Simulation summary

Calculations on ScYN₂ in P4/mmm with WC (remark: doubtful) yield a polycrystalline shear modulus in the Voigt-Reuss-Hill approximation of 137.5 GPa, a VRH-averaged elastic modulus E of 329.0 GPa, an elastic stiffness coefficient c11 of 361.8 GPa, an elastic stiffness coefficient c12 of 83.14 GPa, an elastic stiffness coefficient c13 of 88.79 GPa and an elastic stiffness coefficient c33 of 380.7 GPa.

With PET-OMat-S (machine-learned potential), we obtain for Pd₃Pt₂Fe₄Mn in Pm a polycrystalline shear modulus in the Voigt-Reuss-Hill approximation of 72.02 GPa, a VRH-averaged elastic modulus E of 187.6 GPa, a ν_VRH of 0.302, a polycrystalline longitudinal sound velocity of 4.674 km s⁻¹, a polycrystalline transverse sound velocity of 2.488 km s⁻¹ and a θD from elastic constants of 342.6 K.

Calculations on AlIn₄Sb₅ in Imm2 with PET-OMAD-S (machine-learned potential) yield a polycrystalline shear modulus in the Voigt-Reuss-Hill approximation of 20.86 GPa and a VRH-averaged elastic modulus E of 53.53 GPa.

With PET-OMat-S (machine-learned potential), we obtain for Ag₃Ca₃PAs₂ in P6̄ a polycrystalline shear modulus in the Voigt-Reuss-Hill approximation of 37.47 GPa, a VRH-averaged elastic modulus E of 93.30 GPa, an elastic stiffness coefficient c11 of 107.4 GPa, an elastic stiffness coefficient c12 of 34.06 GPa, an elastic stiffness coefficient c13 of 38.51 GPa and an elastic stiffness coefficient c33 of 112.0 GPa.

Calculations on AuSc₃N in Pm3̄m with PET-OMat-S (machine-learned potential) yield a polycrystalline shear modulus in the Voigt-Reuss-Hill approximation of 58.29 GPa, a VRH-averaged elastic modulus E of 148.8 GPa, an elastic stiffness coefficient c11 of 174.1 GPa, an elastic stiffness coefficient c12 of 79.51 GPa and an elastic stiffness coefficient c44 of 67.02 GPa.

With PET-OMat-S (machine-learned potential), we obtain for wurtzite AlP in P63mc a polycrystalline shear modulus in the Voigt-Reuss-Hill approximation of 46.33 GPa, a VRH-averaged elastic modulus E of 117.2 GPa, an elastic stiffness coefficient c11 of 150.8 GPa, an elastic stiffness coefficient c12 of 59.41 GPa, an elastic stiffness coefficient c13 of 39.01 GPa and an elastic stiffness coefficient c33 of 171.6 GPa.

As measured, AuSn2 (Pbca) has a Young's modulus of 103 GPa (nanoindentation). Calculations on AuSn2 in Fm-3m with PET-OMAD-S (machine-learned potential) yield a polycrystalline shear modulus in the Voigt-Reuss-Hill approximation of 3.29 GPa, a VRH-averaged elastic modulus E of 9.69 GPa, an elastic stiffness coefficient c11 of 83.44 GPa, an elastic stiffness coefficient c12 of 55.65 GPa and an elastic stiffness coefficient c44 of 0.45 GPa.

Calculations on InScN₂ in P4/mmm with r2SCAN meta-GGA yield a polycrystalline shear modulus in the Voigt-Reuss-Hill approximation of 126.0 GPa, a VRH-averaged elastic modulus E of 311.8 GPa, an elastic stiffness coefficient c11 of 392.2 GPa, an elastic stiffness coefficient c12 of 76.29 GPa and an elastic stiffness coefficient c13 of 131.2 GPa.

Calculations on KNaLi2Se2 in P4mm with PBE+D3(BJ) yield a polycrystalline shear modulus in the Voigt-Reuss-Hill approximation of 16.29 GPa, a VRH-averaged elastic modulus E of 41.42 GPa, an elastic stiffness coefficient c11 of 62.78 GPa, an elastic stiffness coefficient c12 of 9.94 GPa and an elastic stiffness coefficient c13 of 21.88 GPa.

Calculations on BiNaSeTe in R3m with DFT (PBEsol) yield a polycrystalline shear modulus in the Voigt-Reuss-Hill approximation of 18.78 GPa, a VRH-averaged elastic modulus E of 47.36 GPa, an elastic stiffness coefficient c11 of 67.87 GPa, an elastic stiffness coefficient c12 of 20.49 GPa and an elastic stiffness coefficient c13 of 20.87 GPa.

With MACE-MPA-0 (machine-learned potential), we obtain for CuIO3 in P63 (remark: doubtful: it relaxed to a cell whose proportions differ from the given one's by over 8%) a polycrystalline shear modulus in the Voigt-Reuss-Hill approximation of 8.61 GPa, a VRH-averaged elastic modulus E of 23.32 GPa, an elastic stiffness coefficient c11 of 48.87 GPa, an elastic stiffness coefficient c12 of 31.61 GPa, an elastic stiffness coefficient c13 of 19.68 GPa and an elastic stiffness coefficient c33 of 24.97 GPa.

With SevenNet-0 (machine-learned potential), we obtain for CuNiRu in P3m1 a polycrystalline shear modulus in the Voigt-Reuss-Hill approximation of 48.01 GPa, a VRH-averaged elastic modulus E of 131.1 GPa, an elastic stiffness coefficient c11 of 239.3 GPa, an elastic stiffness coefficient c12 of 152.2 GPa, an elastic stiffness coefficient c13 of 100.2 GPa and an elastic stiffness coefficient c33 of 281.1 GPa.

Calculations on Mo2Ni in Fm-3m with EAM (force field) (remark: doubtful: the cell is unstable against strain in DFT) yield a polycrystalline shear modulus in the Voigt-Reuss-Hill approximation of 36.30 GPa, a VRH-averaged elastic modulus E of 100.6 GPa, an elastic stiffness coefficient c11 of 204.9 GPa, an elastic stiffness coefficient c12 of 118.6 GPa and an elastic stiffness coefficient c44 of 32.31 GPa.

Calculations on Sn₃SSeTe in P3m1 with SevenNet-l3i5 (machine-learned potential) yield a polycrystalline shear modulus in the Voigt-Reuss-Hill approximation of 13.51 GPa, a VRH-averaged elastic modulus E of 35.79 GPa, an elastic stiffness coefficient c11 of 66.66 GPa, an elastic stiffness coefficient c12 of 25.84 GPa, an elastic stiffness coefficient c13 of 25.98 GPa and an elastic stiffness coefficient c33 of 34.88 GPa.

In experiments on S (Fddd), the Young's modulus is 19.5 GPa. In experiments on S (amorphous, glassy), the shear modulus is 2.1 GPa (273 K). With DFT (PBE), we obtain for S in P3₁21 a polycrystalline shear modulus in the Voigt-Reuss-Hill approximation of 3.61 GPa, a VRH-averaged elastic modulus E of 9.05 GPa, an elastic stiffness coefficient c11 of 1.74 GPa, an elastic stiffness coefficient c12 of 0.69 GPa and an elastic stiffness coefficient c13 of 0.87 GPa.

Calculations on CdAu₂Pd₄Li in Pmmm with PET-OMat-S (machine-learned potential) yield a polycrystalline shear modulus in the Voigt-Reuss-Hill approximation of 25.27 GPa and a VRH-averaged elastic modulus E of 70.55 GPa.